Simulation summary

orthorhombic GeSi5Sn2 [#35] was studied in GGA-PBE, where its V/N equals 24.3 Å³/atom.

trigonal Cu6Se5Te [#156] (biaxially strained by +1% in the (0001) plane) was studied in PET-MAD-S 1.6 (machine-learned potential), where its V/N equals 20.8 Å³/atom.

monoclinic Al4Se3Te3 [#10] (biaxially strained by +1.5% in the (001) plane) was studied in PBE+D3(BJ), where its V/N equals 24.1 Å³/atom.

cubic Cd3Y [#225] (at 4 GPa) was studied in LDA, where its V/N equals 20.0 Å³/atom. Measurements on Cd3Y (Fm-3m) at ambient pressure find a volume of 25.45 Å³/atom (diffraction).